PW91 gives CoFe in C2/m a total magnetic moment per atom of 2.1 Bohr magnetons per atom. In the lab, CoFe (CuZn type, Pm-3m) shows a saturation moment per atom of 2.35 μB (0 K, ordered state).

PBEsol predicts that wurtzite Si0.5Ge0.5 in P63mc (+1.2% uniaxial deformation along [11-20]) has a strain energy of 1.364 meV per atom and a uniaxial stress (+ tensile, − compressive) of 1.792 GPa.

PBE+U predicts that Li3Co3RuO8 in R-3m has a V/N of 9 Å³/atom.

HSE06@PBE gives ZnO in P42/mnm (+1% uniaxial strain along [001]) a computed Eg^dir of 2.505 eV. When unstrained ZnO (P63mc) is measured, the band gap is 3.2 eV (bulk).

PBEsol predicts that Hf2Sn2S7Se in Cm (-1% equibiaxial strain in (001)) has a lattice parameter along the a axis of 12.58 Å, a length of lattice vector b of 7.178 Å, a c of 7.287 Å, a volumetric mass density of 5.465 g cm⁻³, a mean distance to the closest neighbouring atom of 2.533 Å and a shortest Se–neighbor distance in the first coordination shell of 2.669 Å.

LDA gives Cu2GaAlTe4 in I-4 (remark: doubtful) an electron effective mass of 0.08 m0.

PBEsol predicts that wurtzite BAs in P63mc (-2.4% biaxial strain in the (0001) plane) has a static dielectric constant of 10.

SCAN predicts that hcp Ag in P63/mmc (initially HCP) has an average DOS within approximately ±0.2 eV of the Fermi level of 0.277 states/eV per atom and a structural energy difference relative to the P63/mmc form of 1.69 meV per atom.

GW (G₀W₀@PBE) predicts that h-BN in P63/mmc (-3% equibiaxial strain in (0001)) has a computed Eg^dir of 5.466 eV. As measured, BN (hexagonal (h-BN), P63/mmc) has a smallest direct gap of 6.4 eV (film, 300 K, photocurrent spectroscopy).

PBEsol gives CdZnSSe in P3m1 (ε_biax = +1% in the (0001) plane, all other strains zero) a strain energy of 2.018 meV per atom and an average in-plane stress (tensile positive) of 1.327 GPa.

MACE-MPA-0 (machine-learned potential) gives Li2SnN2 in P-3m1 a G_Hill of 68.76 GPa, a VRH-averaged elastic modulus E of 167.8 GPa, a C11 of 226.9 GPa, a C12 of 80.57 GPa, a C13 of 47.19 GPa and a C33 of 135.4 GPa.

PBE gives In2GaAlN4 in P3m1 a lattice parameter along the a axis of 3.370 Å, a c of 11.05 Å, a volumetric mass density of 5.841 g cm⁻³ and a mean distance to the closest neighbouring atom of 2.008 Å.